rVV10 predicts that a neutral S vacancy (V_S) (site 3 of 3) in platinum sesquisulfide (Pt2S3) (space group R-3m) (Pt-rich environment, 40 atoms per supercell) has a formation energy E_f of 1.02 eV. r²SCAN+D3(BJ) gives arsenic (As) (space group P21/c) a cell volume per atom of 23.4 Å^3/atom. Experiment gives As (R-3m) a volume of 21.33 Å³/atom (78 K, diffraction).